Calculated properties

Task: estimate the PET-OMAD-S+D3(BJ) (machine-learned potential) result for ZrSiTe (P4/nmm) (uniaxial [110] strain of -1%).
Answer: V/N 19 Å³/atom
Experiment gives unstrained ZrSiTe (P4/nmm) a volume of 21.66 Å³/atom (295 K, diffraction).

Q: What does GGA-PBEsol give for Ti2Nb2CoRu3 (Fmmm) (remark: doubtful)?
A: The average DOS within approximately ±0.2 eV of the Fermi level is 1.131 states/eV per atom.

Task: estimate the GFN1-xTB (tight binding) result for Si2CGe (R3m) (uniaxial [0001] strain of -0.5%).
Answer: V/N 17 Å³/atom

Task: estimate the SevenNet-l3i5 (machine-learned potential) result for BaCaRu2O6 (P4/mmm).
Answer: V/N 13 Å³/atom

Task: estimate the optB88-vdW result for GaAlAsP (Pm) (uniaxial [010] strain of -3%).
Answer: hole effective mass (harmonic mean over directions) 0.226 m_e

Q: What does GGA-PBEsol give for Pb3Zr2SnO9 (P4mm)?
A: The formation energy from the elements is -2.2 eV per atom.

Task: estimate the DFT-LDA result for Li4NCl (R-3m) (remark: doubtful).
Answer: hole effective mass (harmonic mean over directions) 0.972 m_e

Q: What does WC give for Ti2ZrMoSi4 (Pm) (uniaxial [001] strain of -3%)?
A: The calculated energy gap is 0.0 eV.

Q: What does GGA-PBEsol give for Cd4GeSiO8 (I-4)?
A: The formation energy from the elements is -1.6 eV per atom.

Task: estimate the GGA-PBEsol result for GeSiN2O (Cc).
Answer: shortest Si–neighbor distance in the first coordination shell 1.632 Å and d_max from Si to its first coordination shell 1.736 Å

Q: What does MACE-MPA-0 (machine-learned potential) give for TaCrH (Amm2)?
A: The V/N is 11 Å³/atom.

Task: estimate the GGA-PBE result for SnSi3 (R3m) (uniaxial [0001] strain of -1.5%).
Answer: calculated min. direct gap 0.245 eV

Task: estimate the GGA-PBE result for Pb2GeSi (C2/m).
Answer: density 7.342 g/cm^3, average nearest-neighbour interatomic distance 2.641 Å, a-axis length 12.87 Å, cell length b 3.595 Å, c 10.36 Å and angle β between the conventional lattice vectors a and c 103.6 deg

Q: What does GGA-PBE give for LiFe6Ga4 (R-3m) (-4.5% biaxial strain in the (0001) plane)?
A: The magnetization M is 1.0 μB/atom.

Q: What does HSE give for a 2D sheet of Sb2Te3?
A: The ionization potential is 5.2 eV.

Q: What does r²SCAN give for Ca3VRuO7 (I4mm)?
A: The largest on-site spin moment is 0.840 Bohr magnetons.